[RPBE] Sn2MgO3 [P3m1, trigonal] (remark: doubtful: it includes the strain energy of another functional's geometry): heat of formation = -1.3 eV atom⁻¹
[PBE] cubic titanium trialuminide: heat of formation = -0.4 eV atom⁻¹ [measured: TiAl3 (I4/mmm): formation enthalpy -148 kJ/mol (at 298 K, by direct reaction calorimetry)]
[r²SCAN+D3(BJ)] MoWNb2S8 [Pmm2, orthorhombic]: heat of formation = -1.1 eV atom⁻¹
[RPBE] In5CuS4Se4 [Cmm2, orthorhombic] (remark: doubtful: it includes the strain energy of another functional's geometry): heat of formation = -0.5 eV atom⁻¹
[MACE-MPA-0+D3(BJ) (machine-learned potential)] Ge3TiO8 [C2/m, monoclinic]: heat of formation = -2.2 eV atom⁻¹
[rVV10] ScGe2GaS5 [P3m1, trigonal]: heat of formation = -0.9 eV atom⁻¹
[PET-MAD-S 1.6 (machine-learned potential)] PtRhNb6 [P4/mmm, tetragonal]: heat of formation = -0.2 eV atom⁻¹
[LDA] BaMnSbBi [I4/mmm, tetragonal] (remark: doubtful: it includes the strain energy of another functional's geometry): heat of formation = -0.4 eV atom⁻¹
[SevenNet-l3i5 (machine-learned potential)] Cr3WMo2N6 [Cm]: heat of formation = -0.4 eV atom⁻¹
[r2SCAN] ordered IrCl1.5Br1.5 [Pm, monoclinic] (remark: doubtful: it includes the strain energy of another functional's geometry): heat of formation = -0.6 eV atom⁻¹
[PBE] ZrHfSi2O8 [I-4m2, tetragonal]: heat of formation = -3.2 eV atom⁻¹
[PBE] Au3Li2F6 [C2/m, monoclinic]: heat of formation = -1.3 eV atom⁻¹
[SevenNet-0 (machine-learned potential)] Pb6SnSe7 [R-3]: heat of formation = -0.6 eV atom⁻¹
[PBEsol] Ru2AsTe [Pmm2, orthorhombic] (remark: doubtful: it includes the strain energy of another functional's geometry): heat of formation = 0.1 eV atom⁻¹
[r2SCAN] AgLi4Cl5 [R-3m, rhombohedral] (remark: doubtful: it includes the strain energy of another functional's geometry): heat of formation = -1.8 eV atom⁻¹
[LDA] RbKH4N2 [Pm]: heat of formation = -0.5 eV atom⁻¹
[PBEsol] AgNiPdSn [P3m1]: heat of formation = 0.1 eV atom⁻¹
[PBE] LiNbO3-type magnesium metatitanate (remark: doubtful: it includes the strain energy of another functional's geometry): heat of formation = -2.9 eV atom⁻¹ [measured: MgTiO3 (R-3): formation enthalpy -1572.6 kJ/mol (298.15 K, solution calorimetry)]
[PBE+D3(BJ)] TaZrS4 [P2/m]: heat of formation = -1.4 eV atom⁻¹
[LDA] MoVN2 [P-6m2] (remark: doubtful: it includes the strain energy of another functional's geometry): heat of formation = -1.0 eV atom⁻¹
[PBEsol] Sn3Pb3Ca2 [P-4m2, tetragonal]: heat of formation = -0.4 eV atom⁻¹
[r2SCAN] AgAu2Sb [P-6m2, hexagonal] (remark: doubtful: it includes the strain energy of another functional's geometry): heat of formation = 0.1 eV atom⁻¹
[PW91] MoMgO3 [Cmcm, orthorhombic] (remark: doubtful: it includes the strain energy of another functional's geometry): heat of formation = -2.1 eV atom⁻¹
[MACE-MPA-0 (machine-learned potential)] NiY2SiS6 [P4/mmm, tetragonal]: heat of formation = -0.9 eV atom⁻¹